Computed values

compound  symmetry  case  experiment  functional  result
NbCuCs2Se4  Fddd  pressure: 1.5 GPa  NbCuCs2Se4 (Fddd): a = 5.804, b = 14.486, c = 25.418 Å (293 K, X-ray diffraction, on the paper's own axes)  PBEsol  length of lattice vector a 5.686 Å; lattice parameter b 13.92 Å; c-axis length 24.34 Å; D_calc 5.090 g/cm³; average distance from each atom to its closest neighbor 2.692 Å; minimum distance from Se to its nearest neighbors 2.403 Å
HfSnO4  R-3m  at 2.5 GPa  -  vdW-DF-cx  atomic volume 11.0 Å^3/atom
SnAl2CdO6  P-6m2  -  -  LDA  softest optical mode frequency at q = 0 (negative if unstable) -235.9 cm^-1
AuCs3Te  P6_3/mmc  -  -  r2SCAN  E_form -0.62 eV atom⁻¹
ordered W0.5Mo0.5Se2  Pmmn  under uniaxial strain of -3% in the [001] direction  W0.5Mo0.5Se2 (monolayer, P63/mmc): optical gap 1.65 eV (monolayer, 12 K, photoluminescence)  AM05  calculated energy band gap 0.81 eV
Co4MoNb  F-43m  -  -  SevenNet-0 (machine-learned potential)  Voigt–Reuss–Hill shear modulus 57.91 GPa; Hill-averaged Young's modulus 159.6 GPa; elastic stiffness coefficient c11 281.1 GPa; elastic stiffness coefficient c12 186.8 GPa; elastic stiffness coefficient c44 66.42 GPa
Ca3SiS  P3m1  -  -  HSE06+D3(BJ)-ATM  calculated energy band gap 1.44 eV
PbSnCs4Cl12  P4/mmm  -  -  PBE  E_form -1.49 eV atom⁻¹
ordered Mg0.5Cd0.5Ag  Fm-3m  -  -  PBE  electronic density of states near the Fermi level (within about 0.2 eV) 0.273 states/eV per atom; average Fermi velocity 13.58 10⁵ m/s; Drude ħω_p (rms average over x, y and z) 8.493 eV; product of resistivity and electron mean free path, averaged over directions 9.448 10⁻¹⁶ Ω m²
tetragonal TiBaO3  P4mm  -3% isotropic strain within the (100) plane  TiBaO3 (P4mm): electron mass 6.5 m_e (n-type)  revPBE  electron effective mass 0.62 m₀
B1 YN  -  under uniaxial strain of -0.8% in the [110] direction  unstrained YN (Fm-3m): smallest direct gap 1.45 eV (powder, optical absorption edge)  B3LYP  calculated minimum direct band gap 2.037 eV
Fe5Co2PdNi2  P4/mmm  -  -  PBE  net magnetization 1.88 μ_B/atom